A sheet of Mo2S2SeTe (space group C2/m) (1 layer) was studied in optB86b-vdW (remark: doubtful: it includes the strain energy of another functional's geometry), where its E_form equals -0.67 eV/atom.
Within HSE06, B1 neptunium monosulfide is found to have a largest on-site spin moment of 3.268 μB. In experiments on it, the ordered moment is 0.7 μB (for Np).
Within HSEsol, hexagonal Th7Te12 (space group #174) is found to have a DOS within ~0.4 eV of EF of 0.259 states/eV per atom.
A Sr substitutional on Ca in trigonal Ca2Bi2Se5 (space group #164) (1-in-8 replacement) was studied in PET-MAD-S 1.6+D3(BJ) (machine-learned potential), where its substitutional energy equals -0.03 eV.
A neutral vacant Ga site (site 5 of 6) in monoclinic Ga6N5As (space group #8) (supercell size: 24 atoms, reference: pure elements) was studied in GGA-PBEsol (remark: doubtful: a label or description may not fit the structure that was computed), where its E_form equals 2.29 eV.
Within GGA-PBEsol, a Co substitutional on Pt (next to 6 Ag and 6 Pt) in trigonal Pt7Ag2 (space group #162) (1-in-21 replacement) is found to have an a of 4.777 Å, a lattice parameter c of 6.902 Å, a doped-site bond distance d_avg, averaged over the 12 nearest neighbours of 2.743 Å and a change in cell volume per atom of -0.772 %.
A (010) surface slab of MgSc3Zn (~10 Å thick ({001} of the parent tetragonal lattice), outermost Sc replaced by Lu) was studied in GGA-PBEsol, where its work function equals 3.33 eV.
Within HSE06, an Al substitutional on S in β-gallium monosulfide (space group #194) (1-in-16 replacement) is found to have a computed largest energy gap near the Fermi level of 0.333 eV and a computed energy of the lowest unoccupied state relative to the highest occupied state of 0.000 eV. In experiments on undoped GaS (P63/mmc), the band gap is 2.5 eV.
triclinic CsLiCdO2(010) (space group #2) (film thickness 5.6 Å) was studied in SCAN+rVV10, where its IP equals 3.81 eV.
orthorhombic Ba2Pd4As2BiSb (space group #63) was studied in r²SCAN, where its density equals 8.329 g/cm3, its mean nearest-neighbour (NN) spacing equals 2.829 Å, its a equals 6.622 Å, its length of lattice vector b equals 21.48 Å, its lattice parameter c equals 6.621 Å and its Sb–neighbour distance averaged over the 6 closest atoms equals 2.830 Å.
A neutral vacant Fe site in monoclinic Zr2FeSi2 (space group #12) (supercell size: 30 atoms, reference: pure elements) was studied in HSE06 (remark: doubtful: it includes the strain energy of another functional's geometry), where its E_form equals 0.67 eV.
A 2D sheet of orthorhombic C2N2H5Cl (space group #36) (1 monolayer) was studied in GW (G₀W₀@r²SCAN) (remark: doubtful), where its computed energy band gap equals 9.72 eV.